Computed values

When hexagonal Th2PtAs2 (#194) is calculated with rev-vdW-DF2, the atomic volume is 23.6 Å3/atom.
When rhombohedral La2PbO (#166) is calculated with hybrid DFT (HSE06), the atomic volume is 24.9 Å3/atom.
We ran DFT (r2SCAN) on HfZr4N5 (I4/m) and found that its atomic volume is 12.0 Å3/atom.
We ran HSE06+D3 on cubic Li2S (lithium sulfide) (#225) and found that its atomic volume is 14.1 Å3/atom. In experiments on Li2S (Fm-3m), the volume is 15.62 Å³/atom (diffraction).